1. Ni3CuAl4 in P4/mmm: DFT-PBEsol volume 12 Å³/atom
2. zinc-blende AlAs in F-43m: WC calculated smallest direct gap 1.648 eV; vs measured: smallest direct gap = 2.95 eV (cubic)
3. Cu2WS2Se2, freestanding sheet, ε_biax = +0.8% in plane: PW91 mean electron mass 1.12 m_e
4. Ni4Cu3In7 in P3m1: DFT-PBE (remark: doubtful) calculated band gap 0.0 eV
5. Fe5Co2MnNi2 in P4/mmm, uniaxially strained by -2% along [100]: DFT-PBEsol lattice constant c 13.47 Å, density 8.650 g/cm³, mean distance to the nearest neighbour 2.416 Å, shortest distance from Mn to its first shell of neighbours 2.423 Å, longest distance from Mn to its first shell of neighbours 2.905 Å, mean transverse strain 0.959 %
6. γ-gallium selenide, (0001)-plane biaxial strain: +1%: PET-OMAD-S+D3(BJ) (machine-learned potential) energy relative to the unstrained cell 1.585 meV/atom, mean in-plane stress, positive in tension 1.110 GPa
7. BaAl2NbO6 in R32: DFT-PBE density of states within about 0.2 eV of the Fermi level 0.523 states/eV per atom
8. HfNCl, sheet: PET-OMAD-S (machine-learned potential) mean in-plane Young's modulus of the sheet 125.1 N/m
9. Ge3Si in P-4m2, uniaxially strained by -0.75% along [100]: Tersoff (force field) energy relative to the unstrained cell 0.559 meV/atom, uniaxial stress, positive in tension -1.086 GPa
10. Cu2GaAlO4 in P-3m1, (0001)-plane biaxial strain: +2%: DFT-PBE volume 11 Å³/atom
11. YScGa2O6 in P-3m1: DFT-PBEsol hole mass (harmonic mean over directions) 1.141 m_e
12. MnRu3 in Pmmm: DFT-PBE net moment 0.4 μB/atom
13. MnCo4Ni3 in P-4m2, (100)-plane biaxial strain: +1.6%: DFT-PBEsol lattice constant c 7.054 Å, density 9.058 g/cm³, mean distance to the nearest neighbour 2.434 Å, shortest distance from Co to its first shell of neighbours 2.416 Å, longest distance from Co to its first shell of neighbours 2.546 Å, strain normal to the (100) plane -1.945 %
14. manganese chromite in I4_1md: rigid-ion Morse (force field) (remark: doubtful) bulk modulus 168 GPa; vs measured: MnCr2O4 (Fd-3m): bulk modulus = 199.2 GPa (powder, synchrotron XRD in diamond-anvil cell to 9 GPa)
15. Cu3HgC in Pm-3m: optB88-vdW (remark: doubtful: it includes the strain energy of another functional's geometry) energy of formation 0.3 eV/atom
16. rutile WO2 in P42/mnm: DFT-r2SCAN elastic constant C33 551.3 GPa, elastic constant C44 161.4 GPa, Poisson's ratio (Hill average) 0.279
17. In4GaAl3N8 in Cm, (001)-plane biaxial strain: +1%: DFT-PBE hole mass (harmonic mean over directions) 0.404 m_e, energy relative to the unstrained cell 2.098 meV/atom, mean in-plane stress, positive in tension 2.628 GPa
18. GaAl2As3 in Imm2, external pressure of 1.5 GPa: GFN1-xTB (tight binding) volume 22 Å³/atom
19. TaGe2 in I4/mmm, on the lattice of WGe2: SevenNet-l3i5 (machine-learned potential) lowest optical phonon at the zone centre (negative if imaginary) 135.2 cm⁻¹
20. face-centered cubic cobalt: DFT-PBE elastic Debye temperature 506.5 K; vs measured: Debye temperature = 410 K (cubic)
21. TiSi3O8 in R-3m, (11-20)-plane biaxial strain: -1.5%: DFT-PBEsol volume 19 Å³/atom
22. α-PbO2-type tin dioxide, uniaxially strained by -1.5% along [100]: DFT-r2SCAN longest distance from Sn to its first shell of neighbours 2.103 Å, mean transverse strain 0.579 %
23. CdZn3S2Te2 in Amm2, Imm2 order: PBE+D3(BJ) energy relative to the Cmm2 order 3.523 meV/atom
24. RbSb2 in C2/m: DFT-PBE volume 42 Å³/atom
25. Zr3VC4 in Pm-3m, (110)-plane biaxial strain: -2%: DFT-r2SCAN density 6.561 g/cm³, mean distance to the nearest neighbour 2.253 Å, shortest distance from Zr to its first shell of neighbours 2.253 Å, longest distance from Zr to its first shell of neighbours 2.288 Å, strain normal to the (110) plane 1.077 %
26. Sc2GaN3 in P-3m1: DFT-PBE elastic constant C33 408.4 GPa, elastic constant C44 85.88 GPa, Poisson's ratio (Hill average) 0.279, longitudinal speed of sound in a polycrystal 8.141 km/s, transverse speed of sound in a polycrystal 4.510 km/s, elastic Debye temperature 673.7 K
27. HfVCN in R3m: PBEsol+SOC density of states within about 0.2 eV of the Fermi level 0.426 states/eV per atom, mean Fermi velocity 4.188 10⁵ m/s
28. GeZrO4 in Cmmm, +2% uniaxial deformation along [010], cell otherwise fixed: PET-MAD-S 1.6 (machine-learned potential) energy relative to the unstrained cell 6.382 meV/atom, uniaxial stress, positive in tension 8.880 GPa
29. LaNi2Si2 in I4/mmm: CHGNet 0.3.0 (machine-learned potential) volume 16 Å³/atom
30. Ti2NbMoN4 in P3m1: PW91 density of states within about 0.2 eV of the Fermi level 0.649 states/eV per atom
31. Si2GeO6 in C222, (100)-plane biaxial strain: +1%: DFT-PBEsol (remark: doubtful) hole mass (harmonic mean over directions) 2.768 m_e
32. ZrTaSi2 in Pmm2, with the lattice vectors of TiTaSi2: DFT-PBE density of states within about 0.2 eV of the Fermi level 0.497 states/eV per atom